According to vdW-DF2, CdI2-type CoI2 has a lattice constant a of 4.196 Å and a unit-cell parameter c of 6.765 Å. In experiments on it, a = 3.96 Å.